Calculated properties

Calculations on lithium nitride (Li3N) [Pm-3m] with WC yield a calculated band gap E_g of 0.80 eV. Measurements on Li3N (hexagonal alpha-Li3N, P6/mmm) find a band gap of 2.18 eV (single crystal, optical measurement).
Calculations on B5P3Sb2 [R3m] with HSE yield a calculated band gap E_g of 0.69 eV.
Calculations on AgHg2InS4 [I-42m] with r2SCAN+D3(BJ) yield a calculated band gap E_g of 0.27 eV.
With HSE03, we obtain for C2NTi2V [C2/m] a calculated band gap E_g of 0.00 eV.
Calculations on gallium antimonide (GaSb) with HSE yield a calculated band gap E_g of 0.80 eV. As measured, it has a band gap of 0.68 eV (sphalerite, 298 K).
Calculations on Ba3HfO9TiZr [P3m1] with HSE yield a calculated band gap E_g of 4.13 eV.
With HSE, we obtain for Al4AsNP2 [Pm] a calculated band gap E_g of 0.49 eV.
With GGA-PBEsol, we obtain for C3TiW2 [Cm] a calculated band gap E_g of 0.00 eV.
Calculations on SeTe4Zn5 [I-4m2] with HSE yield a calculated band gap E_g of 2.09 eV.
Calculations on LiS2Y [P4/mmm] with GW (G0W0 from r2SCAN) yield a calculated band gap E_g of 1.78 eV.
With HISS+SOC, we obtain for Ir2Mg3Si2Zn [P3m1] a calculated band gap E_g of 0.00 eV.
Calculations on KLi2NaTe2 [P4mm] with DD-r2SCANH yield a calculated band gap E_g of 3.62 eV.
With LDA, we obtain for hafnium oxide (HfO2) [Pa-3] (on the lattice of RuO2) a calculated band gap E_g of 3.94 eV. Measurements on unstrained HfO2 (phase not stated) find a band gap of 5.8 eV.
Calculations on PdV2 [Fmmm] with GGA-PBEsol yield a calculated band gap E_g of 0.00 eV.
With HSE, we obtain for AgI2Tl [I4/mcm] (at 4 GPa) a calculated band gap E_g of 1.67 eV.
With EV93, we obtain for strontium oxide (SrO) [P63mc] (on the lattice of BaO) a calculated band gap E_g of 2.69 eV. Measurements on unstrained SrO (NaCl type, Fm-3m) find a band gap of 6.0 eV (approximate).
With rev-vdW-DF2, we obtain for Ag2Mg2PdSn [Cm] a calculated band gap E_g of 0.00 eV.
Calculations on Cr3Ir2PtZr6 [Cmmm] with HSE yield a calculated band gap E_g of 0.00 eV.
With r2SCAN+D3(BJ), we obtain for Hf3ZrN2 [Amm2] a calculated band gap E_g of 0.00 eV.
Calculations on AlB2N3 [Imm2] (at 2 GPa) with WC yield a calculated band gap E_g of 3.00 eV.
With evGW0@r2SCAN, we obtain for MgCO3 [P321] (-2% uniaxial strain along [0001]) a calculated band gap E_g of 9.01 eV.
Calculations on GeSi [P3m1] (at 6 GPa) with HSE yield a calculated band gap E_g of 0.94 eV. When Si0.5Ge0.5 (alloy, amorphous) is measured, the optical gap is 1.43 eV (film, hydrogenated a-Si,Ge:H, about 50 at.% Ge, magnetron sputtered, Tauc plot).
With GGA-PBEsol, we obtain for AgPt3 [I4/mmm] a calculated band gap E_g of 0.00 eV.
Calculations on hexagonal close-packed nickel with WC+SOC yield a calculated band gap E_g of 0.00 eV. When Ni (phase not stated) is measured, the band gap is 0 eV (a metal, no gap).
Calculations on Hg2Li2PSb [R3m] (-1.5% uniaxial strain along [1-100], other dimensions held) with HSE yield a calculated band gap E_g of 0.00 eV.
Calculations on BaO9Sr2Y4 [R3] with evGW0@PBEsol yield a calculated band gap E_g of 5.13 eV.
With GGA-PBEsol, we obtain for Ag2Te4ZnZr [I-4] a calculated band gap E_g of 0.67 eV.
With GW (G0W0 from HSE06), we obtain for CaCsH4Rb [I4mm] a calculated band gap E_g of 5.99 eV.
With HSE, we obtain for SiGeN2O [P1] a calculated band gap E_g of 5.20 eV.
With r²SCAN, we obtain for InGaZnO4 [R3m] (-1% biaxial strain in the (10-10) plane) a calculated band gap E_g of 1.74 eV. When unstrained InGaZnO4 (phase not stated) is measured, the band gap is 3.4 eV.
With HSE, we obtain for AgNi2Y3 [P4/mmm] a calculated band gap E_g of 0.00 eV.
With GGA-PBEsol, we obtain for cristobalite-type NOP [I212121] (-3% biaxial strain in the (010) plane) a calculated band gap E_g of 4.80 eV.